Bi2O3 (P-4b2): calculated and measured properties

### Volume
| source | value | notes |
|---|---|---|
| measured | 16.88 Å³/atom | diffraction |
| measured | 16.86 Å³/atom | diffraction |
| PBEsol | 18.29 Å³/atom | calculated |
| r²SCAN | 18.54 Å³/atom | calculated |
| MACE-MPA-0 (machine-learned potential) | 18.87 Å³/atom | calculated |

### Density
| source | value | notes |
|---|---|---|
| measured | 9.14 g/cm³ | β, tetragonal |
| measured | 9195 kg/m³, or 9.195 g/cm³ | β, 298 K |
| r²SCAN | 8.345 g/cm³ | calculated |

### Lattice constant c
| source | value | notes |
|---|---|---|
| measured | 5.63 Å | diffraction |
| r²SCAN | 5.445 Å | calculated |

### Lattice constant a
| source | value | notes |
|---|---|---|
| measured | 7.743 Å | diffraction |
| measured | 7.74 Å | diffraction |
| r²SCAN | 8.253 Å | calculated |